cubic Cu2PdSn in F-43m / DFT (r2SCAN) / electronic density of states near the Fermi level (within about 0.2 eV): 0.298 states/eV per atom / mean Fermi velocity ⟨vF⟩: 11.14 10⁵ m/s
orthorhombic tantalum pentoxide (Ta2O5) in Pbam / DFT (LDA) / direction-averaged hole mass mh (harmonic mean): 5.001 m₀
α-lithium aluminate, +2.4% [1-100] uniaxial strain, lateral dimensions fixed / DFT (PBE) / wavenumber of the lowest-lying optical phonon at the Brillouin zone centre (negative if imaginary): 205.7 cm⁻¹
monoclinic PtRuNi2Si4 in Pm / SevenNet-0 (machine-learned potential) / average volume per atom: 13 Å3/atom
cubic cerium hexaboride (CeB6) in Pm-3m / DFT (PBEsol) / average volume per atom: 10 Å3/atom [measured: volume 10.12 Å³/atom (165 K, diffraction)]
rhombohedral PdAu in R-3m / DFT (PBEsol) / wavenumber of the lowest-lying optical phonon at the Brillouin zone centre (negative if imaginary): 85.13 cm⁻¹
Ga4AlAsPSb3 in P1, P1 order with 80% unlike pairs / DFT (PBE) / ΔHf: -0.2 eV/atom
TiWRu2 in P4/mmm / PET-MAD-S 1.6 (machine-learned potential) / average volume per atom: 15 Å3/atom
rhombohedral CdZnO2 in R3m, +1% biaxial strain parallel to (11-20) / SevenNet-l3i5+D3(BJ) (machine-learned potential) / average volume per atom: 14 Å3/atom
BaCr2SnO6 in P4/mmm / PET-OMat-S (machine-learned potential) / c44: 69.40 GPa / Poisson's ratio from the Hill-averaged bulk and shear moduli: 0.291 / polycrystalline P-wave velocity: 6.281 km/s / polycrystalline shear wave velocity: 3.408 km/s / Debye characteristic temperature from elastic data: 492.8 K
tetragonal FeAu2Ni in P4/mmm / DFT (PBE) / average volume per atom: 15 Å3/atom
InGaAl2O6 in R3 / SevenNet-0 (machine-learned potential) / wavenumber of the lowest-lying optical phonon at the Brillouin zone centre (negative if imaginary): 153.8 cm⁻¹
trigonal SnSi5C6 in P3m1, -1.2% biaxial strain parallel to (10-10) / HSE03 / theoretical direct gap Eg,dir: 3.120 eV
monoclinic FeCoB in Cm, +1.6% [010] uniaxial strain, lateral dimensions fixed / DFT (PBEsol) (remark: doubtful) / E_strained − E_unstrained: 2.651 meV atom⁻¹
monoclinic CdHg2Te3 in C2, +3% [100] uniaxial strain, lateral dimensions fixed / DFT (PBE) / E_strained − E_unstrained: 2.898 meV atom⁻¹ / longitudinal stress in uniaxial tension (+) or compression (−): 0.876 GPa
trigonal PbCdI4 in P3m1, +2.4% biaxial strain parallel to (0001) / HSEsol (remark: doubtful: the step to a band edge, which was taken from another method's bands, may not hold here) / theoretical bandgap: 2.8 eV
orthorhombic MgZnO2 in Pmn2_1, -3% [010] uniaxial strain, lateral dimensions fixed / MACE-MPA-0 (machine-learned potential) / wavenumber of the lowest-lying optical phonon at the Brillouin zone centre (negative if imaginary): 108.0 cm⁻¹
tetragonal Tl2Te5 in I4/m / PET-OMat-S (machine-learned potential) / c44: 9.24 GPa / Poisson's ratio from the Hill-averaged bulk and shear moduli: 0.249 / polycrystalline P-wave velocity: 2.182 km/s / polycrystalline shear wave velocity: 1.261 km/s / Debye characteristic temperature from elastic data: 124.6 K
tungsten (W) / DFT (LDA) / average volume per atom: 16 Å3/atom [measured: volume 15.85 Å³/atom (298 K, diffraction)]
hexagonal rhodium diselenide (RhSe2) in P6_3/mmc / PET-OMAD-S (machine-learned potential) (remark: doubtful: it includes the strain energy of another functional's geometry) / energy relative to the pyrite phase: 311.7 meV atom⁻¹
NaCl-type titanium monosulfide / r2SCAN+rVV10 / electronic density of states near the Fermi level (within about 0.4 eV): 0.919 states/eV per atom
monoclinic In4S3Se3 in P2/m, +3% biaxial strain parallel to (001) / r2SCAN+D3(BJ) / lattice parameter along the a axis: 6.908 Å / b: 3.994 Å / lattice constant c: 9.121 Å / theoretical density: 5.229 g/cm³ / nearest-neighbor distance averaged over all atoms: 2.645 Å / shortest In nearest-neighbour distance: 2.553 Å
tetragonal LiLaBi2 in P4/nmm, +0.75% [110] uniaxial strain / rSCAN (remark: doubtful) / electronic density of states near the Fermi level (within about 0.2 eV): 0.239 states/eV per atom
YAg3C in Pm-3m / DFT (LDA) (remark: without LO-TO splitting) / highest phonon wavenumber at q = 0 (without LO–TO splitting): 442 cm⁻¹